Calculated properties

3C-SiC; GGA-PBE; incompressibility: 213 GPa [expt.: bulk modulus = 224 GPa (β (cubic))]
Mg10Al3Tl in Cm; PET-MAD-S 1.6 (machine-learned potential); incompressibility: 46 GPa
KI in Pm-3m; LDA; incompressibility: 19 GPa [expt.: bulk modulus = 10.1 GPa (CsCl structure, high-pressure phase, equation-of-state fit extrapolated to zero pressure, high-pressure X-ray diffraction)]
CaSrBi in Imm2; PET-MAD-S 1.6 (machine-learned potential); incompressibility: 29 GPa
Cd2Mg3S4Te in R3m; PET-OMat-S (machine-learned potential); incompressibility: 48 GPa
Sc2InN3 in P4/mmm; PET-MAD-S 1.6 (machine-learned potential); incompressibility: 192 GPa
B1 InN; CHGNet 0.3.0 (machine-learned potential); incompressibility: 99 GPa [expt.: bulk modulus = 170 GPa (rocksalt)]
Ag3Sb in Pm-3m; PET-MAD-S 1.6 (machine-learned potential); incompressibility: 100 GPa
ordered Sn0.5Si0.5O2 in F-43m; GGA-PBE; incompressibility: 104 GPa
C in Fd-3m; optB88-vdW; incompressibility: 413 GPa [expt.: bulk modulus = 443 GPa (diamond, polycrystal, CVD diamond)]
CsCl-type TiRu; LDA; incompressibility: 249 GPa
YAl4N5 in C2/m; MACE-MPA-0 (machine-learned potential); incompressibility: 158 GPa
Mg2SnSiO6 in Cm; SevenNet-l3i5 (machine-learned potential); incompressibility: 85 GPa
CdVN2 in R-3m; MACE-MPA-0 (machine-learned potential); incompressibility: 174 GPa
LaTaO4 in C2/c, at the lattice parameters of YTaO4; GGA-PBE; incompressibility: 204 GPa
cristobalite-type BAsO4 in I-4; AM05; incompressibility: 55 GPa [expt.: bulk modulus = 49 GPa (powder, high-pressure X-ray diffraction)]
bcc Mg; EAM (force field); incompressibility: 57 GPa [expt.: Mg (P63/mmc): bulk modulus = 34 GPa (polycrystal, 293 K)]
In4CN3 in Pm-3m, at the lattice parameters of Zr4CN3; GGA-PBEsol; incompressibility: 223 GPa
LaFeAl2O6 in Fm-3m; PET-OMat-S (machine-learned potential) (remark: not the ground state); incompressibility: 173 GPa
Sr2Zn5Cd5 in P-6m2; PET-OMat-S (machine-learned potential); incompressibility: 43 GPa
Fe3Ni4Hg in Pmmm; PET-OMat-S (machine-learned potential); incompressibility: 117 GPa
CeCuSnH in P-3m1; SevenNet-l3i5+D3(BJ) (machine-learned potential); incompressibility: 85 GPa
orthorhombic TlCl; LDA; incompressibility: 29 GPa [expt.: TlCl (Pm-3m): bulk modulus = 23.5 GPa]
Ti in Fm-3m; GGA-PBE; incompressibility: 111 GPa [expt.: Ti (P63/mmc): bulk modulus = 105 GPa (polycrystal, 298 K)]
SiGe in P63/mmc; GGA-PBEsol; incompressibility: 83 GPa
ordered Sn0.25Ge0.375Si0.375 in P3m1; SevenNet-l3i5 (machine-learned potential); incompressibility: 58 GPa
ordered Si0.5Sn0.5 in F-43m; GGA-PBEsol; incompressibility: 62 GPa
Mg2AsBr in R3m; LDA; incompressibility: 30 GPa
Rb2BrI in P4/mmm, on the lattice of Cs2BrI; PET-MAD-S 1.6+D3(BJ) (machine-learned potential); incompressibility: 8 GPa
AlNbC2 in P-6m2; GGA-PBEsol; incompressibility: 207 GPa
InTe in P6_3/mmc, at 2 GPa; PBE+D3(BJ); incompressibility: 36 GPa [expt.: InTe (I4/mcm): bulk modulus = 28.7 GPa (high-pressure diffraction)]
Ni in Fm-3m; rev-vdW-DF2; incompressibility: 207 GPa [expt.: bulk modulus = 186 GPa]